First-principles data

Q: What does PET-OMat-S (machine-learned potential) give for ZrSi4C5 (space group R3m) (remark: without LO-TO splitting)?
A: The highest phonon wavenumber at q = 0 (without LO–TO splitting) is 866 1/cm.

Q: What does GFN1-xTB (tight binding) give for α-tin (space group Fd3̄m, No. 227)?
A: The volume is 34.4 Å3/atom.
Measurements on Sn (Fd-3m) find a volume of 34.19 Å³/atom (diffraction).

Q: What does SevenNet-0 (machine-learned potential) give for potassium platinum carbide (K₂PtC₂) (space group P3̄m1, No. 164)?
A: The polycrystalline shear modulus in the Voigt-Reuss-Hill approximation is 13.82 GPa, the Hill-averaged Young's modulus is 36.09 GPa, the elastic stiffness coefficient c11 is 32.56 GPa, the elastic stiffness coefficient c12 is 14.74 GPa, the elastic stiffness coefficient c13 is 7.40 GPa and the elastic stiffness coefficient c33 is 229.5 GPa.

Q: What does DFT (PBEsol) give for PbSi₅Ge₆ (space group C2, No. 5)?
A: The computed electronic band gap is 0.31 eV.

Task: estimate the EAM (force field) result for face-centered cubic ruthenium metal.
Answer: volume 14.3 Å3/atom
Measurements on Ru (P63/mmc) find a volume of 13.57 Å³/atom (diffraction).

Q: What does DFT (PBE) give for willemite-II silicon nitride?
A: The polycrystalline shear modulus in the Voigt-Reuss-Hill approximation is 149.4 GPa, the Hill-averaged Young's modulus is 374.2 GPa, the elastic stiffness coefficient c11 is 371.8 GPa, the elastic stiffness coefficient c12 is 192.1 GPa and the elastic stiffness coefficient c44 is 210.0 GPa.
In the lab, Si3N4 (phase not stated) shows a shear modulus of 123 GPa. In the lab, Si3N4 (β, P63/m) shows a Young's modulus of 310 GPa (ceramic, isotropic polycrystal).

Task: estimate the DFT (PBEsol) result for nickel antimonide (space group Fm3̄m, No. 225).
Answer: crystal density 8.618 g/cc, average nearest-neighbor distance 2.591 Å, unit-cell parameter a 5.181 Å and shortest Ni–X distance (X any atom) 2.591 Å
When NiSb (breithauptite, P63/mmc) is measured, the density is 8.639 g/cm³ (X-ray density).

Q: What does GLLB-SC give for Ba₂SrSi₆N₂O₁₂ (space group P3, No. 143) (under 3 GPa)?
A: The computed electronic band gap is 8.34 eV.